With PBEsol+U, we obtain for lithium orthotitanate (Cmcm, no. 63) a calculated band gap Eg of 5.0 eV. Calculations on Ga2AlN3 (P3m1) (-1.6% biaxial strain in the (10-10) plane) with HSE06@PBE yield a calculated band gap Eg of 3.8 eV. In experiments on Ga2AlN3 (alloy, P63mc), the band gap is 4.09 eV (film, photoluminescence peak).